Simulation summary

crystal & symmetry & system & experiment & method & remark & result \\
\hline
C1 Ge3 Si4 & P-43m, #215 & - & - & r²SCAN & doubtful: it includes the strain energy of another functional's geometry & formation energy referenced to the F-43m phases of SiC and SiGe 285.5 meV atom⁻¹ \\
K3Na3Sb2O8 & P2 & - & - & GGA-PBE & doubtful: it includes the strain energy of another functional's geometry & formation energy referenced to the P2/c phases of K3SbO4 and Na3SbO4 35.81 meV atom⁻¹ \\
La1 Sc1 Te3 & P3m1, #156 & ultrathin sheet, 2L & - & PBE+D3(BJ) & doubtful & work function Φ 4.14 eV \\
alpha-lithium gallate & - & (11-20) surface, film thickness 8.7 Å & bulk LiGaO2 (orthorhombic, Pna21): band gap 5.6 eV & r2SCAN+D4 & - & computed minimum direct band gap 3.209 eV \\
rock-salt scandium phosphide & Fm-3m, #225 & (110) surface, film thickness 11.3 Å & - & GGA-PBE & - & γ_surf 1.53 J/m² \\
Se6 Ti1 Zr2 & - & neutral titanium-site vacancy in a sheet, 36-site supercell, all Δμ = 0 relative to the elemental phases & - & GGA-PBE & doubtful & formation energy E_f 6.11 eV \\
Bi1 Sb3 Se1 Te5 & Cm, #8 & neutral tellurium-on-antimony antisite (site 2 of 3), 30-site supercell, all Δμ = 0 relative to the elemental phases & - & SevenNet-0+D3(BJ) (machine-learned potential) & - & formation energy E_f 0.48 eV \\
ordered In0.5Ga0.5N & Cm, #8 & (010) surface, film thickness 5.0 Å & - & PBE0@PBE & - & ionization potential (IP) 6.55 eV \\
ordered AlP0.5Sb0.5 & Cm, #8 & (010) surface, film thickness 6.2 Å & - & HSE06@PBE & doubtful: the step to a band edge, which was taken from another method's bands, may not hold here & computed band gap Eg 0.78 eV \\
Al4 N5 Y1 & R-3m, #166 & carbon atom occupying a nitrogen lattice site (site 1 of 3), 20% C doping & - & GGA-PBEsol & - & lattice constant a 2.985 angstrom; c-axis length 37.66 angstrom; mean distance between the dopant and its 6 nearest neighbours 2.270 angstrom; ΔV_atom/V_atom 2.468 % \\
MgAl2 & Cmmm & (010) surface, 6.3 Å film & - & LDA & doubtful: it includes the strain energy of another functional's geometry & γ_surf 0.96 J/m² \\
cubic strontium fluoride & - & indium atom occupying a strontium lattice site, 1 in every 8 substituted & - & GGA-PBEsol & - & cell spin magnetic moment 1 Bohr magnetons; maximum atom-resolved spin moment 0.433 Bohr magnetons \\
Bi1 In1 Se3 & R3m, #160 & ultrathin sheet, 3L & - & PBE+D3(BJ) & - & average nearest-neighbor distance ⟨dNN⟩ 2.799 angstrom; out-of-plane distance between the outermost atoms 25.34 angstrom; mean interlayer d-spacing 9.332 angstrom \\
Nowotny–Juza lithium zinc nitride & - & - & volume 9.67 Å³/atom (diffraction) & PET-MAD-S 1.6 (machine-learned potential) & - & V/N 9.6 Å3/atom \\
cubic YSn3 & - & (111) surface, film thickness 13.4 Å & - & PW91 & - & work function Φ 3.90 eV \\
CoNiSi4 & C2/m & - & - & GGA-PBEsol & - & electronic DOS in a window of about ±0.4 eV centered on the Fermi energy 0.181 states/eV per atom \\
Co1 Fe1 Pd1 & I4mm, #107 & (110) surface, film thickness 9.7 Å & - & GGA-PBEsol & - & electronic DOS in a window of about ±0.2 eV centered on the Fermi energy 1.063 states/eV per atom; spin polarization ratio near the Fermi energy -70.23 %; maximum atom-resolved spin moment 2.942 Bohr magnetons \\
Ag1 In2 K1 Se4 & I-4, #82 & - & - & GGA-PBE & - & average electron effective mass 0.12 mₑ \\
F6 K2 Mg1 Mn1 & C2/m, #12 & (110) surface, film thickness 12.4 Å & - & HSE03 & - & magnetic moment 0.50 μB/atom \\
Ga & Cmce & (010) surface, 15.6 Å film & - & GGA-PBE & doubtful: the k-mesh, or the interpolation on it, may be too coarse & average nearest-neighbor distance ⟨dNN⟩ 2.632 angstrom; vertical distance between the film's topmost and bottommost nuclei 13.81 angstrom; smallest interatomic separation 2.581 angstrom \\
As2 Ga1 In5 P1 Sb3 & Pm, #6 & - & - & GGA-PBEsol & - & mass density 5.514 g/cm³; average nearest-neighbor distance ⟨dNN⟩ 2.620 angstrom; lattice constant a 7.618 angstrom; unit-cell edge length b 4.373 angstrom; c-axis length 10.76 angstrom; β (conventional cell) 90.05 ° \\
Ag1 K2 Li1 S2 & P-4m2, #115 & rubidium atom occupying a potassium lattice site, 1 in every 8 substituted & - & GGA-PBE & - & computed widest band gap in the vicinity of the Fermi level 1.397 eV; computed energy gap between occupied and unoccupied states 1.397 eV \\
C & Fd-3m & (110) surface, 6.3 Å film, hydrogen-capped & - & r2SCAN+rVV10 & - & CBM depth below vacuum 0.74 eV \\
ordered In0.25Ga0.25Al0.5N & P-42m, #111 & zinc atom occupying an aluminum lattice site, 25% Zn doping & - & GGA-PBE & - & lattice constant a 4.647 angstrom; c-axis length 4.584 angstrom; mean distance between the dopant and its 4 nearest neighbours 2.037 angstrom; ΔV_atom/V_atom 1.935 % \\
C40 vanadium disilicide & P6422, #181 & (0001) surface, film thickness 4.2 Å & VSi2 (P6222): work function 3.2 eV (298 K) & GGA-PBE & - & work function Φ 4.32 eV \\
Al1 Bi2 Fe1 O6 & R3, #146 & tin atom occupying a bismuth lattice site (site 1 of 2), 1 in every 8 substituted & - & GGA-PBEsol & not the ground state & lattice constant a 5.445 angstrom; c-axis length 13.60 angstrom; mean distance between the dopant and its 6 nearest neighbours 2.150 angstrom; ΔV_atom/V_atom -0.766 % \\
Be5 Zr1 & P6/mmm, #191 & - & - & PET-OMAD-S (machine-learned potential) & - & bulk modulus 113 GPa \\
alpha-molybdenum trioxide & Pnma, #62 & ultrathin sheet, 2L & bulk MoO3 (Pnma): band gap 2.9 eV (direct) & GGA-PBEsol & - & computed band gap Eg 1.55 eV \\
lithium gallium selenide & R3m, #160 & - & LiGaSe2 (Pna21): density 4.24 g/cm³ (single crystal, calculated from X-ray cell) & GGA-PBE & - & lattice constant a 4.058 angstrom; c-axis length 20.41 angstrom; mass density 4.015 g/cm³; average nearest-neighbor distance ⟨dNN⟩ 2.413 angstrom; Ga–neighbour distance averaged over the 4 closest atoms 2.516 angstrom \\
Al2 As2 B1 Ga1 Sb2 & Cm, #8 & (010) surface, film thickness 4.0 Å & - & GGA-PBEsol & - & average nearest-neighbor distance ⟨dNN⟩ 2.268 angstrom; vertical distance between the film's topmost and bottommost nuclei 3.572 angstrom; smallest interatomic separation 2.025 angstrom \\
Cr1 Fe1 Se1 Te1 & P3m1, #156 & - & - & GGA-PBEsol & - & lattice constant a 3.852 angstrom; c-axis length 5.301 angstrom; mass density 7.664 g/cm³; average nearest-neighbor distance ⟨dNN⟩ 2.521 angstrom; smallest interatomic separation 2.509 angstrom \\
BN & - & Ge substituting for B in a sheet, 1 in 16 & - & r²SCAN & - & lattice constant a 2.514 angstrom; out-of-plane distance between the outermost atoms 1.436 angstrom; mean distance between the dopant and its 3 nearest neighbours 1.810 angstrom; relative variation of the area per atom 0.957 % \\